DFT results

Co3AgCu2 (space group P3m1) by PBEsol => bulk modulus B 181 GPa
MoNiCu (space group P-6m2) by PBEsol => bulk modulus B 240 GPa
Fe2Pt2Pd5 (space group C2/m) by EAM (force field) => bulk modulus B 224 GPa
Zn$_3$Al$_3$Ga$_2$ (space group R$\bar{3}$m, rhombohedral) by HSE06 (remark: doubtful: it relaxed to a cell whose proportions differ from the given one's by over 8%) => bulk modulus B 73 GPa
K$_3$Ag$_3$Sb$_2$ (space group R$\bar{3}$m, rhombohedral) by vdW-DF3-opt2 => bulk modulus B 23 GPa
Ta$_3$TiRu$_4$ (space group Im$\bar{3}$m, cubic) by SevenNet-0 (machine-learned potential) => bulk modulus B 242 GPa
ordered CdS$_{0.75}$Te$_{0.25}$ (space group Cm, monoclinic) by PET-MAD-S 1.6 (machine-learned potential) => bulk modulus B 52 GPa
CdSn$_5$TeS$_5$ (space group Cm, monoclinic) by SevenNet-l3i5 (machine-learned potential) => bulk modulus B 30 GPa
NaLiMgCoF$_6$ (space group R3, rhombohedral) by HSE06 => bulk modulus B 75 GPa
MnCo4 (space group I4/m) by PBEsol (remark: doubtful) => bulk modulus B 202 GPa
Ti$_4$GaGeN$_2$ (space group P$\bar{6}$m2, hexagonal) by PET-OMAD-S (machine-learned potential) => bulk modulus B 156 GPa
BaAlP$_2$O$_8$ (space group P$\bar{3}$m1, trigonal) by PBEsol => bulk modulus B 82 GPa
Rb$_2$TiBr$_6$ (space group Fm$\bar{3}$m, cubic) by HSE06 => bulk modulus B 10 GPa
RuPtRh$_4$Co$_2$Al$_8$ (space group P2/m, monoclinic) by PET-OMat-S (machine-learned potential) => bulk modulus B 185 GPa
CsCl-type NpAs (space group Pm$\bar{3}$m, cubic) by MACE-MPA-0 (machine-learned potential) => bulk modulus B 88 GPa; vs experiment: NpAs (Fm-3m): bulk modulus 75.3 GPa (295 K, High-pressure X-ray diffraction)
Cr12PdRh3 (space group Fm-3) by PET-OMat-S (machine-learned potential) => bulk modulus B 203 GPa